Calculated properties

PET-OMAD-S (machine-learned potential) gives CuBiS3 [R3c] (at 6 GPa) a V/N of 17.4 A^3/atom. LDA predicts that La2YAlO6 [C2/m] has a calculated electronic band gap of 3.94 eV. PET-OMat-S (machine-learned potential) predicts that ordered K1.5Li0.5O [Pn-3m] (at 8 GPa) has a V/N of 16.9 A^3/atom. PBEsol gives zirconium sulfocarbide MAX phase (at 5 GPa) an electronic density of states near the Fermi level (within about 0.2 eV) of 0.188 states/eV per atom. LDA gives PbGe5 [I-4m2] (remark: without LO-TO splitting) an ω_max(Γ) of 266 cm-1. PBEsol predicts that calcite-type aluminium orthoborate [R-3c] (-1.5% biaxial strain in the (0001) plane) has an E_strain of 7.301 meV per atom and a ⟨σ∥⟩ (tension positive) of -9.509 GPa. SevenNet-l3i5 (machine-learned potential) gives In2Ga2SeTe3 [Fmm2] a V/N of 30.7 A^3/atom. PBE+D3(BJ) gives diindium trisulfide [R-3m] a V/N of 22.1 A^3/atom. When In2S3 (R-3c) is measured, the volume is 21.83 Å³/atom (diffraction). PBEsol gives NiAs-type RhBi (remark: doubtful: differences from other cells or methods may come from unequal k-meshes, smearings or other settings; without LO-TO splitting) an ω_max(Γ) of 184 cm-1. revTPSS gives VMo4Si10 [I4/mmm] (at 7.5 GPa) an electronic density of states near the Fermi level (within about 0.4 eV) of 0.192 states/eV per atom. SevenNet-0 (machine-learned potential) gives ScCdInO4 [R3m] a V/N of 14.2 A^3/atom. AM05 predicts that RuPtPdNi [Pmmm] has an electronic density of states near the Fermi level (within about 0.2 eV) of 1.498 states/eV per atom and a mean magnitude of the group velocity on the Fermi surface of 2.859 10⁵ m/s.